{"formula": "VNi2Sb", "sg": "#225", "case": "on the lattice of Ni2MnSb", "xc": "AM05", "average DOS within approximately ±0.2 eV of the Fermi level [states/eV per atom]": 1.042, "average electron speed at the Fermi level [10⁵ m/s]": 2.006, "spin polarization ratio near the Fermi energy [%]": 59.82, "maximum site-projected spin moment [μ_B]": 1.343}
{"formula": "TaLiO3", "sg": "#38", "measured": "TaLiO3 (R3c): volume = 10.57 Å³/atom (293 K, diffraction)", "xc": "LDA", "average volume per atom [Å³/atom]": 11.9}
{"formula": "NiCo2Si6", "sg": "#71", "xc": "GFN1-xTB (tight binding)", "average volume per atom [Å³/atom]": 14.0}
{"formula": "AgAsPCl", "sg": "Pm", "case": "at 1.5 GPa", "xc": "PET-OMat-S (machine-learned potential)", "remark": "doubtful: it relaxed to a cell whose proportions differ from the given one's by over 8%", "average volume per atom [Å³/atom]": 20.1}